Calculated properties

Measurements on HfN (Fm-3m) find a volume of 11.53 Å³/atom (diffraction). Within r²SCAN, rock-salt HfN (space group Fm3̄m) is found to have a V/N of 11.6 Å^3/atom. Pb3Se2S (space group P-3m1) was studied in r2SCAN+rVV10, where its net magnetization equals 0.00 μ_B/atom. Within r²SCAN, Sb2 Zn1 (space group P4₁2₁2) is found to have a D_calc of 5.49 g/cm³, an energy above the convex hull of competing phases of 8 meV per atom and an E_coh per atom of 2.28 eV per atom. Cu1 K3 O2 (space group P4₁2₁2) was studied in r2SCAN+U, where its modulus of rigidity (G) equals 16 GPa and its Young's modulus equals 40 GPa. Cs2LiVO4 (space group I-4) was studied in r2SCAN, static, by perturbation theory, where its max. static d_eff (all polarizations parallel) equals 5.02 pm/V and its powder-averaged static SHG coefficient equals 3.67 pm/V. Ga2 Ge1 N4 Zn1 (space group Pmn2₁) (temperature: 300) was studied in Boltzmann equation in r2SCAN, where its isotropic average of the lattice thermal conductivity tensor at room temperature (Boltzmann transport, r2SCAN meta-GGA) equals 91.44 W/mK, its r2SCAN phonon thermal conductivity κ_ph in the direction of poorest heat conduction at room temperature equals 89.1 W/mK, its κ_L anisotropy (max/min) at room temperature from the r²SCAN phonon BTE equals 1.06, its r2SCAN Boltzmann-equation mean phonon linewidth relative to frequency at room temperature equals 0.45 % and its relative coherence contribution to the lattice thermal conductivity at room temperature (BTE, r2SCAN) equals 0.26 %. Au1 K4 O1 (space group Cmcm) was studied in r²SCAN, where its smallest principal plasma frequency equals 0.87 eV, its maximum plasma frequency over all directions equals 2.30 eV, its plasma frequency for light polarized along a equals 1.63 eV, its ω_p,b equals 0.87 eV, its c-axis plasma energy ħω_p equals 2.30 eV and its rms group velocity of electrons at the Fermi energy equals 4.60 10⁵ m/s. Cu3 Hf2 Na1 O6 (space group C2/m) (temperature: 300) was studied in r²SCAN, where its lattice thermal conductivity along the most conductive direction at room temperature (BTE, r2SCAN) equals 10.12 W/mK, its isotropic average of the lattice thermal conductivity tensor at room temperature without isotopic disorder (phonon Boltzmann equation, r2SCAN meta-GGA) equals 7.01 W/mK, its relative weight of four-phonon processes in the scattering of heat-conducting phonons at room temperature (r2SCAN Boltzmann transport) equals 20.7 %, its Λ at κ_cum/κ_L = 0.5 (r2SCAN phonon BTE, 300 K) equals 80.3 nm, its r2SCAN phonon thermal conductivity in the a direction at room temperature from Boltzmann transport theory equals 5.58 W/mK and its κ_L along b at room temperature (r2SCAN, phonon BTE) equals 5.21 W/mK. Al1 As3 In3 Li1 Se2 (space group Imm2) was studied in r2SCAN+rVV10, where its Young's modulus equals 62 GPa. BaBi2O4 (space group C2/m) was studied in r2SCAN, of the electrons alone, at long wavelengths, where its birefringence equals 0.216 and its refraction index equals 2.166. Within r2SCAN+U, Fe3 Mn1 O5 (space group Cmcm) is found to have a bulk modulus B_0 of 183 GPa. Within MPB, on r2SCAN with the gap of HSE06, B22 P3 S4 (space group P3̄m1) is found to have a min. wavelength for anomalous dispersion (negative β_2) in a waveguide of 508 nm.